DFT results

| formula | space group | system | measured | theory | remark | result |
|---|---|---|---|---|---|---|
| tetragonal Zr<sub>3</sub>Si | P4<sub>2</sub>/n | - | - | DFT (r2SCAN) | - | mass density 6.07 g cm⁻³; energy relative to the most stable decomposition products 24 meV/atom; DOS at E<sub>F</sub> 1.02 per eV per atom |
| orthorhombic Nb<sub>4</sub>As<sub>3</sub> | Cmcm | (112) surface plane | - | DFT (r2SCAN) | - | surface energy σ 1.67 J/m² |
| AlF3 | Pm-3m | - | AlF3 (R-3c): formation enthalpy -1510.4 kJ/mol (single crystal, 298.15 K, fluorine combustion calorimetry) | DFT (r2SCAN) | - | heat of formation -3.86 eV/atom |
| tetragonal SnNi<sub>8</sub> | I4/mmm | - | - | DFT (r2SCAN) | - | bulk modulus B 196 GPa |
| cubic Ni<sub>24</sub>Mn<sub>3</sub>Si<sub>5</sub> | Pm-3m | - | - | DFT (r2SCAN) | - | heat of formation -0.32 eV/atom |
| hexagonal Fe<sub>3</sub>Ge | - | - | ordered moment 2 μB (hexagonal kagome, Mn3Sn type, for Fe), net moment 1.64 μB/atom (give or take 0.09, at 5 K, by vibrating-sample magnetometry, on a polycrystal) | DFT (r2SCAN) | - | maximum local moment m<sub>max</sub> 2.67 μB; spontaneous magnetization 1.81 T; absolute value of the spin polarization at E<sub>F</sub> 25 %; energy advantage of parallel spin alignment over the best alternative arrangement 66 meV per magnetic atom |
| rhombohedral Ti<sub>4</sub>InN<sub>5</sub> | R-3m | - | - | DFT (r2SCAN) | - | net spin moment 0.00 Bohr magnetons per atom |
| Mn2(CN2)S2 | C2/m | - | - | r²SCAN+rVV10 | - | maximum local moment m<sub>max</sub> 3.32 μB; spontaneous magnetization 0.00 T; energy advantage of parallel spin alignment over the best alternative arrangement -85 meV per magnetic atom |
| La3RuIn | Pnma | - | - | DFT (r2SCAN) | - | atomic volume 30.6 A^3/atom |
| rhombohedral Tl<sub>4</sub>Sb<sub>4</sub>TeS<sub>7</sub> | R3m | - | - | vdW-DF-cx | - | heat of formation -0.33 eV/atom |
| tetragonal Ir<sub>6</sub>GaPt<sub>2</sub>Cu<sub>3</sub>S<sub>16</sub> | I-42m | (001) surface plane | - | DFT (r2SCAN) | may be polar | surface energy σ 0.90 J/m² |
| orthorhombic AlB<sub>3</sub>C<sub>3</sub> | Pnma | - | - | the RPA on formation and cohesion (on r²SCAN's orbitals) | - | E<sub>f</sub> (RPA) -0.04 eV/atom; RPA cohesive energy 5.95 eV/atom |
| orthorhombic K<sub>4</sub>BN<sub>2</sub>Cl | Pmm2 | - | - | DFT (r2SCAN) | - | net spin moment 0.00 Bohr magnetons per atom |
| monoclinic CuSrAsF<sub>7</sub> | P2<sub>1</sub>/c | - | - | DFT (r2SCAN) | - | heat of formation -2.70 eV/atom |
| trigonal IrLaCl | P-3m1 | - | - | DFT (r2SCAN) | - | heat of formation -1.69 eV/atom |
| rhombohedral TcRuCrO<sub>6</sub> | R3 | - | - | r²SCAN+U | - | shear modulus of elasticity 90 GPa; Young's modulus 228 GPa |
| monoclinic VHf<sub>2</sub>N<sub>4</sub> | C2/m | - | - | r²SCAN+rVV10 | - | atomic volume 12.5 A^3/atom |
| rhombohedral Ni<sub>6</sub>NdCa | R3m | - | - | DFT (r2SCAN) | 4f moments left out; the magnetic order is undecided | maximum local moment m<sub>max</sub> 0.50 μB; spontaneous magnetization 0.16 T; absolute value of the spin polarization at E<sub>F</sub> 47 %; energy advantage of parallel spin alignment over the best alternative arrangement 1 meV per magnetic atom |
| triclinic SnCoNiCuS<sub>4</sub> | P1 | - | - | r²SCAN+rVV10 | - | mass density 4.74 g cm⁻³; energy relative to the most stable decomposition products 71 meV/atom; cohesive energy 4.16 eV/atom |
| orthorhombic WRuO<sub>4</sub> | P2<sub>1</sub>2<sub>1</sub>2 | - | - | r²SCAN+U | - | mass density 9.20 g cm⁻³; energy relative to the most stable decomposition products 36 meV/atom |
| rhombohedral TeSeO | R-3m | - | - | r²SCAN+rVV10 | - | atomic volume 20.0 A^3/atom |
| tetragonal InY<sub>4</sub>N<sub>5</sub> | I4/m | - | - | hybrid DFT (HSE06) | - | calculated E<sub>g</sub> 2.01 eV |
| trigonal Al<sub>2</sub>NbC<sub>3</sub> | P-3m1 | - | - | r²SCAN+rVV10 | - | mass density 4.53 g cm⁻³; energy relative to the most stable decomposition products 163 meV/atom; cohesive energy 6.42 eV/atom; DOS at E<sub>F</sub> 0.32 per eV per atom |
| trigonal Na<sub>2</sub>KSb | P-3m1 | - | Na2KSb (cubic, Fm-3m): band gap 1.0 eV (p-type photocathode) | HSEsol | - | calculated direct gap E<sub>g</sub>^dir 1.04 eV; calculated band gap in the presence of spin-orbit coupling 0.78 eV; mass density 2.64 g cm⁻³; energy relative to the most stable decomposition products 8 meV/atom |